Simulation summary

Q: What does PBE+D3(BJ) give for beta-In2Se3 [R-3m]?
A: The volume is 24.9 Å³ per atom.
Measurements on it find a volume of 27.85 Å³/atom (diffraction).

Q: What does PBE+U give for NaV6CuO12 [P2]?
A: The volume is 13.2 Å³ per atom.